Simulation summary

[DFT (LDA)] γ′-Ni3Al [Pm-3m, #221] (remark: doubtful): V/N = 10.5 Å3/atom
[r2SCAN+SOC] CuIn3N2S2 [P-4m2]: V/N = 18.2 Å3/atom
[LAK] orthorhombic GaAlPSb [Pmc2_1, #26]: V/N = 25.5 Å3/atom
[PET-OMat-S (machine-learned potential)] TaNb2N5 [Cmc21]: V/N = 13.2 Å3/atom
[DFT (r2SCAN)] Tl2In2Br5Cl [P1]: V/N = 35.8 Å3/atom
[PET-MAD-S 1.6 (machine-learned potential)] trigonal LaAuAsH [P3m1, #156]: V/N = 18.7 Å3/atom
[DFT (r2SCAN)] monoclinic Hg2WO4 [C2/c, #15]: V/N = 16.4 Å3/atom
[HSE12] hexagonal NbTe [P-6m2, #187]: V/N = 20.9 Å3/atom
[hybrid DFT (HSE06)] BaPbGe2O6 [Fm-3m]: V/N = 11.6 Å3/atom
[PBEsol+U] tetragonal LuRh2PtB [P4/mmm, #123]: V/N = 14.4 Å3/atom
[WC] Si7C [Pmm2], -2.4% uniaxial strain along [100]: V/N = 16.9 Å3/atom
[vdW-DF-C09] rhombohedral HfS2 [R-3m, #166], uniaxial [0001] strain of +1%: V/N = 22.1 Å3/atom
[DFT (r2SCAN)] monoclinic MgMoSe4 [P2/c, #13]: V/N = 23.6 Å3/atom
[DFT (PBEsol)] monoclinic KRbTiF4Cl2 [Cm, #8]: V/N = 20.2 Å3/atom
[PET-OMat-S (machine-learned potential)] tetragonal MgAgCu2 [P4/mmm, #123]: V/N = 14.9 Å3/atom
[DFT (PBEsol)] rhombohedral ScGaO3 [R-3, #148]: V/N = 10.6 Å3/atom
[GAM] CsNaS2 [Imm2]: V/N = 38.9 Å3/atom
[DFT (LDA)] trigonal Co2SiGe2 [P-3m1, #164]: V/N = 12.5 Å3/atom
[hybrid DFT (HSE06)] β-Mg2P2O7: V/N = 10.6 Å3/atom [experiment: volume = 10.69 Å³/atom (diffraction)]
[DFT (r2SCAN)] monoclinic BaCaH2O2At2 [Cm, #8]: V/N = 25.7 Å3/atom
[rVV10] monoclinic Ge2SeS [Cm, #8] (remark: doubtful: it relaxed to a cell whose proportions differ from the given one's by over 8%): V/N = 24.1 Å3/atom
[r2SCANh] cubic Cs2AgTlCl6: V/N = 29.8 Å3/atom
[WC] post-perovskite MgGeO3 [Cmcm]: V/N = 9.4 Å3/atom [experiment: MgGeO3 (C2/c): volume = 10.88 Å³/atom (293 K, diffraction)]
[rVV10] trigonal Nb2Mo2Se5Te3 [P3m1, #156]: V/N = 24.1 Å3/atom